DFT results

1. tetragonal Zr4AuIn3 (P4/mmm), Na_{Zr} center (next to 8 In and 4 Zr), 1 in every 16 substituted: DFT (r2SCAN) substitution energy 1.07 eV
2. Mn3Co (I4/mmm): DFT (PBEsol) (remark: doubtful) bulk modulus 227 GPa
3. γ2-Mn5Al8, Ir_{Mn} center (next to 3 Al and 9 Mn), 1 in every 10 substituted: DFT (r2SCAN) density of states within about 0.4 eV of the Fermi level 0.530 states/eV per atom, spin polarisation near the Fermi level -27.98 %, largest spin moment on one atom 3.307 μB
4. monoclinic Li2MnTeO6 (C2): DFT (r2SCAN) volume 10.7 Å³/atom
5. rhombohedral Co2Pd3Ni2 (R3m), Cu_{Co} center (next to 6 Co and 6 Pd), 25% Cu substitution: DFT (PBEsol) lattice constant a 2.623 Å, lattice constant c 43.98 Å, mean distance from the doped site to its 12 nearest neighbours 2.622 Å, change in volume per atom 0.358 %
6. tetragonal Rh3Ni (I4/mmm), V_{Ni}^0 center, 32-atom simulation cell: PBEsol+DMFT largest lasting moment of a d shell in the paramagnet 0.340 μB, largest instantaneous moment of a d shell 1.315 μB
7. orthorhombic Ni2InTe (Pbcm), (100) slab, 7.9 Å thick film: DFT-LDA (remark: doubtful) density of states within about 0.2 eV of the Fermi level 0.686 states/eV per atom
8. Sr2NiCu3Si2 (P3m1), (11-20) surface, 6.1 Å film: hybrid DFT (HSE06) work function 3.32 eV
9. NbMoW2 (Imm2): DFT (PBEsol) density of states within about 0.4 eV of the Fermi level 0.449 states/eV per atom, shear modulus (Hill average) 124.1 GPa, Young's modulus (Hill average) 323.8 GPa, highest zone-centre vibration of the computed cell 266.0 cm⁻¹, energy of mixing from NbMo3 and NbW3 in the Immm structure 9.262 meV/atom, Poisson's ratio (Hill average) 0.304
10. cubic LiTaCoAl (F-43m), V_{Ta}^0 center, 32-atom simulation cell: rev-vdW-DF2 (remark: doubtful) net spin moment of the cell 1 μB, largest spin moment on one atom 0.095 μB
11. rhombohedral Ga3Al5As6Sb2 (R3m): BEEF-vdW shear modulus (Hill average) 34.45 GPa, Young's modulus (Hill average) 85.87 GPa, elastic constant C11 107.0 GPa, elastic constant C12 34.30 GPa, elastic constant C13 26.78 GPa
12. MgPdF4 (Cmmm), (010) surface, 13.3 Å film: MS0 (remark: doubtful: it includes the strain energy of another functional's geometry) surface energy 0.03 J/m2
13. Ag2Zn2Sn (P4/mbm): PET-OMat-S (machine-learned potential) energy of formation 0.02 eV/atom
14. tetragonal Mg4PbP2As2 (P4/mmm), Ge_{As} center (4-fold site), 1 in every 8 substituted: r2SCAN+rVV10 density of states within about 0.4 eV of the Fermi level 0.424 states/eV per atom
15. rhombohedral Sc4Pd2CuIn (R-3m), (10-10) slab, 6.8 Å thick film: MACE-MPA-0 (machine-learned potential) surface energy 1.18 J/m2
16. Y10Ga3Bi3 (P-62m): HISS density of states within about 0.4 eV of the Fermi level 0.447 states/eV per atom
17. orthorhombic LaNi2GeN (Cmcm), (100) slab, 7.3 Å thick film: SG4 (remark: doubtful: it includes the strain energy of another functional's geometry) surface energy 1.68 J/m2
18. orthorhombic Sr2Bi3 (Pnna): DFT (PBEsol) density of states within about 0.4 eV of the Fermi level 0.326 states/eV per atom
19. orthorhombic AlBP2 (Pmn21), Zn_{Al} center, 1 in every 8 substituted: hybrid DFT (HSE06) (remark: doubtful) net spin moment of the cell 0.250 μB, largest spin moment on one atom 0.020 μB
20. trirutile zinc tantalate, (100) slab, 9.5 Å thick film: hybrid DFT (HSE06) surface energy 0.93 J/m2
21. orthorhombic calcium orthostannate (Pbam), (100) slab, 11.5 Å thick film: hybrid DFT (HSE06) ionization energy 6.57 eV
22. tetragonal Mg4RhNi (I422), (100) slab, 6.2 Å thick film: hybrid DFT (HSE06) (remark: doubtful: it includes the strain energy of another functional's geometry) surface energy 1.43 J/m2
23. Sc8SnGe3N2 (Amm2): DFT (PBEsol) density of states within about 0.4 eV of the Fermi level 0.642 states/eV per atom, energy of mixing from Sc4Sn2N and Sc4Ge2N in the I4/mmm structure 11.21 meV/atom
24. rhombohedral Li4OsH6 (R-3c), Co_{Os} center, 1 in every 4 substituted: DFT (r2SCAN) net spin moment of the cell 1 μB, largest spin moment on one atom 0.634 μB
25. NbPdSi (Pnma), Pt substituting for Pd, 1 in 8: DFT (PBEsol) substitution energy -0.36 eV
26. orthorhombic CuNi2In (Cmcm): TM reflectance at 589 nm 57.23 %, refractive index at 589 nm 2.363, extinction coefficient at 589 nm 3.285, refractive index at 193 nm 1.352, extinction coefficient at 193 nm 1.956
27. orthorhombic TeSO4 (Ima2): SevenNet-0 (machine-learned potential) volume 15.9 Å³/atom
28. orthorhombic Sc25Cd2N27 (Immm), pair in the close arrangement: r2SCAN+rVV10 density of states within about 0.4 eV of the Fermi level 0.207 states/eV per atom
29. face-centered cubic elemental silver, Re_{Ag} center, 1 in every 27 substituted: SCAN+rVV10 (remark: doubtful: it includes the strain energy of another functional's geometry) substitution energy 3.66 eV
30. MgBi2O6 (P42/mnm), N substituting for O (site 1 of 2), 1 in 24: r2SCAN+D3(BJ)-ATM theoretical widest gap near the Fermi level 0.202 eV, theoretical gap between filled and empty levels 0.202 eV; vs lab value: undoped MgBi2O6 (P42/mnm): band gap 1.8 eV (powder, optical band gap)
31. monoclinic Ag4ZnIn2 (C2/m): DFT (PBEsol) lowest optical phonon at the zone centre (negative if imaginary) 37.76 cm⁻¹
32. ZrNi5B2 (Immm), (010) surface, 15.2 Å film: HISS (remark: doubtful: it includes the strain energy of another functional's geometry) surface energy 2.44 J/m2